CoPt3 (space group Pm-3m) | AM05 | net moment: 0.68 μB/atom; vs lab value: saturation moment per atom 0.7 μB
AlGa3Te6 (space group R-3) | MACE-MPA-0 (machine-learned potential) | bulk modulus: 34 GPa
GaBN2 (space group P3m1) | GW (G0W0@r²SCAN) | calculated smallest direct gap: 4.984 eV
Mg3Pt3Zn2 (space group Immm) | SevenNet-0 (machine-learned potential) | shear modulus (Hill average): 26.66 GPa | Young's modulus (Hill average): 74.37 GPa | Poisson's ratio (Hill average): 0.395 | longitudinal speed of sound in a polycrystal: 3.826 km/s | transverse speed of sound in a polycrystal: 1.594 km/s | elastic Debye temperature: 214.8 K
YSc2In2N5 (space group R3m) | PBEsol | mean electron mass: 0.54 m_e
WNi2Si2 (space group I4/mmm) | PBEsol (remark: without LO-TO splitting) | top optical phonon: 582 cm-1
beta-TeO3, uniaxially strained by -1.6% along [0001] | HSE06 | mean electron mass: 0.55 m_e
PtGe4 (space group P3_121) | r2SCAN | density of states within about 0.4 eV of the Fermi level: 0.238 states/eV per atom | shear modulus (Hill average): 59.56 GPa | Young's modulus (Hill average): 149.9 GPa | elastic constant C11: 181.2 GPa | elastic constant C12: 72.07 GPa | elastic constant C13: 59.61 GPa
Pb3MoO6 (space group C2/m), -3% (001) biaxial strain, out-of-plane dimension fixed | HSE06 | calculated band gap: 1.87 eV
GeInGaTe4, two-dimensional crystal, at the lattice parameters of GeBiGaTe4 | r2SCAN | mean distance to the nearest neighbour: 2.863 Å | height between the outermost atoms: 10.13 Å | mean distance from the In site to its 6 nearest neighbours: 3.012 Å
MgCN2 (space group R-3m), uniaxially strained by -3% along [0001] | evGW0@r²SCAN | calculated smallest direct gap: 6.782 eV
o-MAX TiMo2AlC2 | MS1 | energy of formation: -0.45 eV/atom
Sn3Cl4Br2 (space group P-3m1) | HSE06+BSE | refractive index at 589 nm with excitons: 2.519
BaSrAl2F10 (space group C2) | sX-LDA | calculated smallest direct gap: 9.174 eV
φ-AgIn2 (space group I4/mcm) | SCAN+rVV10 | density of states within about 0.2 eV of the Fermi level: 0.382 states/eV per atom
Hf3Nb3Ru4Ir2 (space group P4/mmm), on the lattice of Hf3Zr3Ru4Ir2 | HSE06 | density of states within about 0.4 eV of the Fermi level: 0.833 states/eV per atom
Ag2CrSe2F (space group Pmmn), ferromagnetic | WC | density of states within about 0.4 eV of the Fermi level: 0.175 states/eV per atom | spin polarisation near the Fermi level: 75.52 % | largest spin moment on one atom: 3.240 μB
ScNi3Ga2 (space group P63/mmc), -2% uniaxial strain along [0001] | r2SCAN | lattice constant a: 4.067 Å | lattice constant c: 11.10 Å | density: 7.526 g/cm³ | mean distance to the nearest neighbour: 2.469 Å | shortest distance from Sc to its first shell of neighbours: 2.704 Å | longest distance from Sc to its first shell of neighbours: 2.957 Å
C4H3F2N (space group Pbca), P = 3 GPa | r²SCAN+D3(BJ) (remark: doubtful) | shortest distance from F to its first shell of neighbours: 1.338 Å | longest distance from F to its first shell of neighbours: 1.345 Å | change in volume: -13.11 %
Ba5SrLa2Zn8 (space group I4/mmm) | HSE06 (remark: doubtful) | density of states within about 0.4 eV of the Fermi level: 0.726 states/eV per atom
Ru2CoCu5 (space group P3m1) | PET-OMat-S (machine-learned potential) | volume: 12.4 Å³/atom
Pd2Au5AgHg (space group P-1), P-1 configuration, 100% heteroatomic pairs | PBEsol | energy of formation: -0.07 eV/atom
Li7Au2 (space group P-31m) | HSE06 | calculated band gap: 0.00 eV
Ta2ReS2Se4 (space group P3m1) | r²SCAN+D3(BJ) | density of states within about 0.2 eV of the Fermi level: 0.685 states/eV per atom
Hg2Mg3Se4Te (space group Imm2) | r2SCAN | mean electron mass: 0.13 m_e
CdHg7S5Se3 (space group P3m1) | r²SCAN0 | calculated smallest direct gap: 0.910 eV
MgHg2S3 (space group Cm), Imm2 configuration | DD-PBE0 | median energy of the optical transitions: 5.621 eV
HgSe (space group Pnma) | HSE06+D3 | calculated smallest direct gap: 2.330 eV | hole mass (harmonic mean over directions): 0.650 m_e; vs lab value: HgSe (F-43m): band gap 0.0 eV (zero-gap material); HgSe (zinc blende, F-43m): hole mass 0.78 m_e (single value)
AuAgO2 (space group R-3m) | LDA (remark: doubtful: it includes the strain energy of another functional's geometry) | energy of formation: -0.01 eV/atom
CdBe4S2Se3 (space group I-4m2) | r2SCAN | lowest optical phonon at the zone centre (negative if imaginary): 50.19 cm⁻¹
CsPb2F5 (space group I4/mmm) | LDA (remark: doubtful: it includes the strain energy of another functional's geometry) | energy of formation: -2.56 eV/atom
LaInS3 (space group Cmc2_1) | HSE06+D3(BJ) | onset of strong absorption (10 per μm): 3.768 eV | reflectance at 589 nm: 17.64 % | refractive index at 589 nm: 2.448 | extinction coefficient at 589 nm: 0.000 | refractive index at 193 nm: 2.119 | extinction coefficient at 193 nm: 1.647